Simulation summary

crystal & symmetry & theory & remark & result & observed \\
\hline
Mg$_2$AsCl & R3m, No. 160 & PET-OMat-S+D3(BJ) (machine-learned potential) & - & Voigt–Reuss–Hill shear modulus 8.92 GPa; VRH Young's modulus 24.33 GPa; elastic modulus C$_{11}$ 73.32 GPa; elastic modulus C$_{12}$ 43.69 GPa; elastic modulus C$_{13}$ 16.49 GPa; elastic modulus C$_{33}$ 25.03 GPa & - \\
Ba$_2$ZrTiO$_6$ & Fm-3m, No. 225 & MACE-MPA-0 (machine-learned potential) & - & Voigt–Reuss–Hill shear modulus 88.86 GPa; VRH Young's modulus 223.7 GPa; elastic modulus C$_{11}$ 268.7 GPa; elastic modulus C$_{12}$ 97.06 GPa; elastic modulus C$_{44}$ 90.94 GPa; VRH Poisson's ratio 0.258 & - \\
Li$_2$IrCd & F-43m, No. 216 & PET-OMAD-S (machine-learned potential) & - & Voigt–Reuss–Hill shear modulus 15.81 GPa; VRH Young's modulus 44.70 GPa; elastic modulus C$_{11}$ 88.62 GPa; elastic modulus C$_{12}$ 85.70 GPa; elastic modulus C$_{44}$ 45.91 GPa; VRH Poisson's ratio 0.414 & - \\
Ta2B & P-3m1 & MACE-MPA-0 (machine-learned potential) & - & Voigt–Reuss–Hill shear modulus 75.22 GPa; VRH Young's modulus 206.8 GPa; elastic modulus C$_{11}$ 409.6 GPa; elastic modulus C$_{12}$ 207.5 GPa; elastic modulus C$_{13}$ 213.5 GPa; elastic modulus C$_{33}$ 393.0 GPa & - \\
cubic InP & F-43m, No. 216 & GFN1-xTB (tight binding) & - & Voigt–Reuss–Hill shear modulus 26.09 GPa; VRH Young's modulus 69.38 GPa; elastic modulus C$_{11}$ 91.39 GPa; elastic modulus C$_{12}$ 56.18 GPa; elastic modulus C$_{44}$ 33.95 GPa; VRH Poisson's ratio 0.330 & shear modulus 34 GPa, Young's modulus 93.8 GPa (zincblende, isotropic polycrystal average), C11 101.1 GPa, C12 57.6 GPa (cubic ZnS structure), C44 46 GPa, Poisson's ratio 0.36 \\
BaZrO$_2$Se & P4/mmm, No. 123 & GGA-PBE & - & Voigt–Reuss–Hill shear modulus 59.42 GPa; VRH Young's modulus 148.3 GPa; elastic modulus C$_{11}$ 223.0 GPa; elastic modulus C$_{12}$ 107.2 GPa; elastic modulus C$_{13}$ 27.64 GPa & - \\
W$_3$Ge$_2$Si$_4$ & Cm, No. 8 & PET-OMat-S (machine-learned potential) & - & Voigt–Reuss–Hill shear modulus 143.6 GPa; VRH Young's modulus 347.1 GPa; VRH Poisson's ratio 0.208; polycrystalline P-wave velocity 6.096 km/s; speed of sound (shear waves, polycrystal) 3.701 km/s; elastic Debye temperature θ$_D$ 502.3 K & - \\
GeO$_2$ & C2/m, No. 12 & rigid-ion Morse (force field) & doubtful: it relaxed to a cell whose proportions differ from the given one's by over 8% & Voigt–Reuss–Hill shear modulus 49.56 GPa; VRH Young's modulus 127.8 GPa & GeO2 (amorphous, vitreous): Young's modulus 43.3 GPa (298 K); GeO2 (rutile structure, P42/mnm): shear modulus 150.8 GPa (298 K, isotropic average) \\